DFT results

compound & space group & case & theory & remark & result & experimental value \\
\hline
monoclinic Ge5SnN8 & Pm, no. 6 & - & PET-OMat-S (machine-learned potential) & - & volume 13.4 Å³/atom & - \\
rhombohedral BePbSTe & R3m, no. 160 & -1.2% uniaxial strain parallel to [11-20] & vdW-DF-cx & - & mean Fermi velocity 11.28 10⁵ m/s & - \\
trigonal Mo2SSe3 & P3m1, no. 156 & - & LDA & - & hole mass (harmonic mean over directions) 0.892 m_e & - \\
trigonal TiS2 & P-3m1, no. 164 & at the lattice parameters of HfS2 & LDA & - & elastic constant C44 8.97 GPa; Poisson's ratio (Hill average) 0.055 & - \\
hexagonal LiIO3 & - & +2% uniaxial strain parallel to [0001] & HSE06 & - & computed band gap 4.68 eV & unstrained LiIO3 (P63): band gap 4.37 eV (298 K) \\
hexagonal MgS & P6_3mc, no. 186 & pressurized to 6 GPa & CHGNet 0.3.0 (machine-learned potential) & - & volume 21.1 Å³/atom & MgS (Fm-3m) at ambient pressure: volume 17.61 Å³/atom (diffraction) \\
rhombohedral CdMnTi2O6 & R3, no. 146 & - & SevenNet-0 (machine-learned potential) & - & elastic constant C44 32.81 GPa; Poisson's ratio (Hill average) 0.359; longitudinal speed of sound in a polycrystal 6.410 km/s; transverse speed of sound in a polycrystal 3.004 km/s; elastic Debye temperature 443.1 K & - \\
cubic CsTlCl3 & Fm-3m, no. 225 & +1% uniaxial strain parallel to [110] & LDA & doubtful & hole mass (harmonic mean over directions) 0.578 m_e & - \\
GeS & R3m & - & r²SCAN & doubtful: it relaxed to a cell whose proportions differ from the given one's by over 8% & volume 21.3 Å³/atom & GeS (Pnma): volume 20.48 Å³/atom (diffraction) \\
In2SbAsSe3Te3 & - & two-dimensional structure & LDA & - & electron affinity 5.02 eV & - \\
monoclinic Mg4ZrSnO8 & P2/m, no. 10 & - & LDA+U & - & hole mass (harmonic mean over directions) 1.450 m_e & - \\
15R-SiC & R3m & - & mBJ & - & hole mass (harmonic mean over directions) 0.616 m_e & SiC (α, P63mc): hole mass 1 m_e (weighted average) \\
rhombohedral PtNi2Cu4 & R3m, no. 160 & +1% uniaxial strain parallel to [0001] & PBE & - & lattice constant a 2.609 Å; lattice constant c 44.30 Å; density 10.81 g/cm³; mean distance to the nearest neighbour 2.544 Å; shortest distance from Cu to its first shell of neighbours 2.523 Å; longest distance from Cu to its first shell of neighbours 2.733 Å & - \\
rhombohedral C3Sn & R3m, no. 160 & - & PBE & - & density 5.792 g/cm³; mean distance to the nearest neighbour 1.724 Å; lattice constant a 3.139 Å; lattice constant c 15.60 Å; mean distance from the C site to its 4 nearest neighbours 1.891 Å & - \\
orthorhombic La3TaO7 & Cmmm, no. 65 & under biaxial strain of +1% in the (001) plane & MACE-MPA-0 (machine-learned potential) & - & energy relative to the unstrained cell 2.007 meV/atom; mean in-plane stress, positive in tension 2.043 GPa & - \\
orthorhombic MgAl3B8 & Pmmm, no. 47 & - & r²SCAN & - & density of states within about 0.4 eV of the Fermi level 0.091 states/eV per atom; shear modulus (Hill average) 109.3 GPa; Young's modulus (Hill average) 275.2 GPa & - \\
WNbCrN3 & Imm2 & - & MS2 & - & net magnetic moment 0.46 μB/atom & - \\
tetragonal Sr2ZrSnO6 & I4/m, no. 87 & - & r²SCAN & - & lattice constant a 5.742 Å; lattice constant c 8.276 Å; density 5.856 g/cm³; mean distance to the nearest neighbour 2.174 Å & - \\
AgCuNiAl & F-43m & - & PBEsol & - & lowest optical phonon at the zone centre (negative if imaginary) 148.0 cm⁻¹ & - \\
cubic RbKMg2F6 & Fm-3m, no. 225 & - & PBE & - & volume 13.7 Å³/atom & - \\
orthorhombic MgPb2S2Se & Immm, no. 71 & under biaxial strain of -2.4% in the (001) plane & PBE & - & lowest optical phonon at the zone centre (negative if imaginary) 57.05 cm⁻¹ & - \\
Sr2TiNbO6 & P4/mmm & - & r²SCAN & - & density of states within about 0.2 eV of the Fermi level 0.205 states/eV per atom & - \\
orthorhombic Pt3Mg3SnSb & Pmm2, no. 25 & - & PBE & - & volume 18.6 Å³/atom & - \\
Si5C3Ge2 & I-4m2 & +3% biaxial strain in the (001) plane & LDA & - & density of states within about 0.2 eV of the Fermi level 0.105 states/eV per atom & - \\
TaMo3S6Se2 & Imm2 & - & PBE+D3(BJ) & - & formation energy -0.98 eV/atom & - \\
orthorhombic HfTi3O8 & Cmmm, no. 65 & - & r²SCAN & - & longest distance from Ti to its first shell of neighbours 2.015 Å & - \\
monoclinic Cu2PbO2 & C2/c, no. 15 & under biaxial strain of -0.75% in the (010) plane & SevenNet-0 (machine-learned potential) & - & volume 15.4 Å³/atom & unstrained Cu2PbO2 (C2/c): volume 15.08 Å³/atom (diffraction) \\
CoNi3Ge2Si2 & Pm & - & PBE & doubtful: it includes the strain energy of another functional's geometry & formation energy -0.38 eV/atom & - \\
PtSn4 & Ccce & +3% uniaxial strain along [001], other dimensions held & PBE & - & density of states within about 0.2 eV of the Fermi level 0.305 states/eV per atom & - \\
BaCoOSe & Cmcm & +2.4% biaxial strain in the (001) plane & PBEsol & - & volume 20.5 Å³/atom & - \\
monoclinic ZnSiO3 & C2/m, no. 12 & - & HSE06@PBE & - & computed smallest direct gap 4.535 eV & - \\
TiSe2 & - & two-dimensional structure, strained +1% along both in-plane axes & LDA (VWN)+SOC & - & computed band gap 0.00 eV & - \\